orthorhombic Sr₃Rh₂Sn₇ in Cmmm, No. 65 | r2SCAN | rigidity modulus 24 GPa | elastic modulus 65 GPa
LiLaTl in P-62m | r2SCAN | total magnetic moment per atom 0.0 Bohr magnetons per atom
tetragonal Ag₂CdSiO₄ in I-4, No. 82 | r²SCAN+rVV10 | formation energy from the elements -1.5 eV atom⁻¹
monoclinic MgV₄₇N₂₄ in Cm, No. 8 | r2SCAN | total magnetic moment per atom 0.0 Bohr magnetons per atom
monoclinic Hf₄InN in P2/m, No. 10, dilute-limit V incorporation | r2SCAN | ΔH_sol(V) 0.42 eV | solution enthalpy ΔH_sol of V at the solid solubility limit 0.42 eV | ΔV per V atom -3.9 Å^3
MgZnO2 in Pmc21 | HSE06 | calculated smallest direct band-gap energy Eg,dir 3.84 eV | mass per unit volume 4.26 g/cc | decomposition energy (negative if stable) 40 meV per atom; vs expt.: MgZnO2 (alloy, P63mc): band gap 4.5 eV (film)
hexagonal Cu₂Si (30-32) in P-62m, No. 189 | r2SCAN | electron work function 4.7 eV
monoclinic As₄Se₄ (010) in P2₁/c, No. 14 | the study of adsorption in HSE06+D4 (starting from r²SCAN+rVV10's structures) | ΔE_ads(CO) at the HSE06-D4 level -0.16 eV
orthorhombic YInO₃ in Ibca, No. 73 | the study of doping limits (r²SCAN, against HSE06's band edges) | p-type pinning energy relative to the VBM 0.80 eV | n-type Fermi-level pinning position below the conduction band edge -0.57 eV
hexagonal U₂RhGa₃ in P6₃/mmc, No. 194 | r2SCAN | mass per unit volume 11.90 g/cc | decomposition energy (negative if stable) 44 meV per atom | E_coh per atom 4.64 eV atom⁻¹ | electronic DOS g(EF) 0.59 per eV per atom
triclinic KCd₄Ga₅S₁₂ in P1, No. 1 | HSE06 | calculated smallest direct band-gap energy Eg,dir 3.18 eV | calculated electronic band gap Eg with SOC included 3.16 eV
hexagonal Ni₂Si₃ in P6₃/mmc, No. 194 | LDA | rigidity modulus 73 GPa | elastic modulus 193 GPa
α-TiAu (111) | PBEsol | electron work function 4.1 eV
orthorhombic SrMnSi₂ in Cmcm, No. 63 | r2SCAN | rigidity modulus 51 GPa | elastic modulus 121 GPa
orthorhombic CsHg₂Bi in Pnma, No. 62 | r2SCAN | incompressibility 17 GPa
rhombohedral ThHOCl (0001) in R-3m, No. 166 | HSE06, as a correction to r²SCAN+rVV10 | HSE06 ionization potential 8.40 eV | electron affinity χ of the lowest-energy surface calculated with HSE06 3.21 eV
tetragonal ZrTi₂Ga₅ (114) in I4/mmm, No. 139 | RPBE | E_ads(H) from RPBE -0.62 eV | E_ads of OH (RPBE) -1.561 eV | RPBE-calculated ΔE_ads(H) − ΔE_ads(OH) 0.94 eV
Sr(NO3)2 in Pa-3, (110) surface | r2SCAN | specific surface energy 0.3 J m-2
tetragonal Cs₂NiO₂ in I4/mmm, No. 139 | r2SCAN | total magnetic moment per atom 0.0 Bohr magnetons per atom
hexagonal RaMo₃Te₃ in P6₃/m, No. 176 | r²SCAN+rVV10 | mass per unit volume 7.92 g/cc | E_coh per atom 4.58 eV atom⁻¹
tetragonal Sr₂CuFeO₃S in P4/nmm, No. 129 | r2SCAN | formation energy from the elements -2.1 eV atom⁻¹
tetragonal Rh₅CdGa₄ in P4/mmm, No. 123 | r²SCAN, from the Fermi surface | mean intraband plasma frequency 4.61 eV
orthorhombic Hg₄SeS₃ in Pmn2₁, No. 31 | HSE06 | calculated bandgap energy 0.3 eV
A-site-ordered spinel LiInCr₄S₈ | r2SCAN | cell volume per atom 19 Å3/atom